First-principles data

Zr3Cu4Si4 (Immm) (pH: 7) was studied in a Pourbaix diagram (r²SCAN, with tabulated energies of ions and oxides), where its Pourbaix decomposition energy at pH 7 and 0 V equals 2.50 eV/atom, its fraction of non-O, non-H atoms dissolved or released as gas at pH 7 and 0 V equals 9 % and its volume of oxygen-bearing solid decomposition products relative to the original volume at 0 V and pH 7 equals 1.2.